Formula	Symmetry	Case	expt.	Method	E$_{vac}$ − E$_{CBM}$ [eV]
MgZnTe2	R3m	(11-20) surface, 6.6 Å film	-	LDA	3.77
LuGaO3	C2/m	(001) surface, 11.9 Å film	-	GGA-PBEsol	4.83
Ga$_{2}$AlP$_{3}$ (gallium aluminum phosphide)	No. 44	(100) surface plane, 3.9 Å thick film	-	SCAN	3.75
ZnBi2Te4	R-3m	sheet, 1 layer	-	HSE	4.30
AgAlTe2	I-42d	(110) surface, 13.2 Å film	-	PBEsol+D3(BJ)	3.80
wurtzite InP (10$\bar{1}$0) surface	-	14.6 Å thick film	InP (zincblende, F-43m): electron affinity = 4.38 eV	revPBE	4.15
fluorite CaF$_{2}$ (111) surface	-	15.7 Å thick film	-	HSE06@PBE	1.07
AlB2P2As	P3m1	(11-20) surface, 8.7 Å film	-	r²SCAN+D3(BJ)	4.58